Ru₃Si₂Ta₂ (R3m, No. 160), Ni_Ru (site 1 of 3), on 1 of 12 sublattice sites
functional: DD-RSH-CAM
remark: doubtful: a hybrid seldom loses a moment, so this one has probably kept a false state from its start
computed widest gap near the Fermi level: 0.503 eV
computed gap between filled and empty levels: 0.000 eV
net spin moment of the cell: 0.001 μB
largest spin moment on one atom: 0.053 μB

CaH₂O₂ (P3̄m1, No. 164), neutral Oᵢ, 45-atom supercell
functional: r²SCAN
computed widest gap near the Fermi level: 4.485 eV
computed gap between filled and empty levels: 4.485 eV

Ag₃PSe₄ (Pmn2₁, No. 31), vanadium-on-silver substitution (site 1 of 2), dopant: V, 16.7%
functional: DD-PBE0
computed widest gap near the Fermi level: 0.601 eV
computed gap between filled and empty levels: 0.601 eV

Cl₄K₂O₂Os (I4/mmm, No. 139)
functional: r²SCAN
computed widest gap near the Fermi level: 2.073 eV
computed gap between filled and empty levels: 2.073 eV

Ge₂O₆TiZr (R3m, No. 160), Al_Ge (site 2 of 2), on 1 of 6 sublattice sites
functional: HSE
computed widest gap near the Fermi level: 1.550 eV
computed gap between filled and empty levels: 1.550 eV
net spin moment of the cell: 1 μB
largest spin moment on one atom: 0.257 μB

epsilon-InSe (P-6m2), Mo substituting for In (site 2 of 2), 1 in 16
functional: TASK
remark: doubtful: a missing or small moment may come from starting with too little spin, or none
computed widest gap near the Fermi level: 0.722 eV
computed gap between filled and empty levels: 0.000 eV
lab value: undoped InSe (P-6m2): band gap 1.31 eV (4 K, near-band-edge photoluminescence peak)

O₆SnSr₂Zr (P2₁/c, No. 14)
functional: DD-PBE0
computed widest gap near the Fermi level: 6.683 eV
computed gap between filled and empty levels: 6.683 eV

CdI₂, neutral V_Cd in a sheet, 36-atom supercell
functional: HSE
computed widest gap near the Fermi level: 3.155 eV
net spin moment of the cell: 2 μB
largest spin moment on one atom: 0.187 μB

BaInVF6 (P3m1), neutral Cu interstitial, 27-atom cell
functional: r²SCAN
computed widest gap near the Fermi level: 1.822 eV
computed gap between filled and empty levels: 0.025 eV

C₆Cd₂N₆Ru (P3̄1m, No. 162), As_N, dopant: As, 5.56%
functional: GGA-PBEsol
computed widest gap near the Fermi level: 2.141 eV
computed gap between filled and empty levels: 2.141 eV

Ga2SeTe2 (Cm), Pb substituting for Ga (next to 1 Se and 3 Te), 1 in 12
functional: HSE
computed widest gap near the Fermi level: 0.577 eV
computed gap between filled and empty levels: 0.000 eV
lab value: undoped Ga2SeTe2 (defect zincblende, vacancies without long-range order, F-43m): band gap 1.27 eV (optical transmission and reflectance)

Hg₃S₆Se₂Zn₅ (P3m1, No. 156), Au_Hg (site 3 of 3), on 1 of 9 sublattice sites
functional: HSE
remark: doubtful: a missing or small moment may come from starting with too little spin, or none
computed widest gap near the Fermi level: 0.599 eV
computed gap between filled and empty levels: 0.000 eV

Hg₃Te₇Zn₄ (Cm, No. 8), Ga_Zn (site 3 of 4), dopant: Ga, 8.33%
functional: HSE
computed widest gap near the Fermi level: 0.786 eV
computed gap between filled and empty levels: 0.000 eV

Li₂O₆TeTi (R3, No. 146)
functional: r2SCAN+rVV10
computed widest gap near the Fermi level: 2.980 eV
computed gap between filled and empty levels: 2.980 eV
lab value: Li2O6TeTi (Pnn2): band gap 3.67 eV

AgAlMg₂Te₄ (I4̄2m, No. 121), Ti_Al, on 1 of 5 sublattice sites
functional: DD-PBE0
remark: doubtful
computed widest gap near the Fermi level: 2.052 eV

Ba₂MgO₆Se (Fm3̄m, No. 225)
functional: PBE0
remark: doubtful
computed widest gap near the Fermi level: 3.331 eV

Ba₂O₈Zr₃ (C2/m, No. 12)
functional: DD-r2SCANH
computed widest gap near the Fermi level: 6.714 eV
computed gap between filled and empty levels: 6.714 eV

Mg₅P₄Sr (P3̄m1, No. 164)
functional: DFT-LDA
computed widest gap near the Fermi level: 1.145 eV
computed gap between filled and empty levels: 1.145 eV

rock-salt AgCl (Fm3̄m, No. 225), Te_Cl, dopant: Te, 6.25%
functional: GGA-PBEsol
remark: doubtful: the cells may differ in a second way, such as a distortion that only some of them made, so their differences needn't come from the stated change
computed widest gap near the Fermi level: 0.653 eV
lab value: undoped AgCl (Fm-3m): band gap 3.2 eV (298 K)

BiK₂S₄Y (P2/m, No. 10), neutral Y_Bi, 32-atom supercell
functional: HSE
computed widest gap near the Fermi level: 3.220 eV
computed gap between filled and empty levels: 3.220 eV

Be₃Se₄Zn (P4̄3m, No. 215), Cu_Zn, on 1 of 8 sublattice sites
functional: HSE12
remark: doubtful: the k-mesh, or the interpolation on it, may be too coarse
computed widest gap near the Fermi level: 2.746 eV

W6PCl17 (Imm2), neutral F interstitial, 24-atom cell
functional: GGA-PBEsol
remark: doubtful: the cells may be in different spin or electronic states, so their differences needn't come from the stated change
computed widest gap near the Fermi level: 0.385 eV
computed gap between filled and empty levels: 0.000 eV

Al₄GaIn₃N₈ (Cm, No. 8)
functional: LMBJ
computed widest gap near the Fermi level: 2.063 eV
computed gap between filled and empty levels: 2.063 eV

Cl₃Rb (P1̄, No. 2), Br_Cl (site 2 of 3), on 1 of 18 sublattice sites
functional: r²SCAN
computed widest gap near the Fermi level: 2.559 eV
computed gap between filled and empty levels: 2.559 eV